Calculated properties

crystal	symmetry	case	measured	method	computed VBM–CBM gap [eV]
orthorhombic KH3Se2O6 (potassium trihydrogen selenite)	Pbcn	-	optical gap 4.9 eV (single crystal, 298 K, approximate value, optical absorption edge)	HSE06	6.44
monoclinic Na2CdSnS4	C2	geometry optimized at the r²SCAN+rVV10 level	-	G0W0@r2SCAN	3.62
iridarsenite (iridium diarsenide)	P2_1/c	at the r2SCAN geometry	optical gap 1.0 eV (arsenopyrite type, powder, 298 K, approximate value, diffuse reflectance)	DD-RSH-CAM with spin-orbit coupling	1.05
CsCl-type TlI	Pm-3m	-	TlI (Cmcm): band gap 2.8 eV	LAK	2.36
MnI2	P-3m1	on the r2SCAN+U+rVV10 structure	MnI2 (P-3m1): band gap 4.4 eV (film, 1 layer, scanning tunnelling microscopy and spectroscopy)	G0W0@HSE06	4.49
orthorhombic BaHgS2	Pmc2_1	geometry optimized at the r²SCAN+rVV10 level	-	CAM-B3LYP	4.52
rock-salt silver(I) chloride	Fm-3m	at the r2SCAN geometry	band gap 3.2 eV (rock-salt, 300 K, indirect)	PBE0	3.10
monoclinic sodium antimony disulfide	-	at the r2SCAN geometry	band gap 1.73 eV (monoclinic, powder, 300 K, UV-Vis diffuse reflectance)	QSGW with the vertex	2.07
marcasite ruthenium diphosphide	-	at the r2SCAN geometry	optical gap 0.8 eV (298 K)	QSGW	0.97
Ba2V2Te2O11	P21/m	-	-	B3LYP	5.00
orthorhombic cesium lead tribromide	-	geometry optimized at the r²SCAN+rVV10 level	-	G0W0@PBE	3.44
delafossite silver indium oxide	R-3m	at the r2SCAN geometry	band gap 2.0 eV	an optimally tuned hybrid with spin-orbit coupling	2.50